First-principles data

RbCuO2 (space group Cmcm) by PBEsol+D3(BJ) → volume per atom 18.3 A^3/atom; vs measured: volume 19.50 Å³/atom (diffraction)
HfMoSi (space group P-62m, no. 189) by PBEsol → bulk modulus K 196 GPa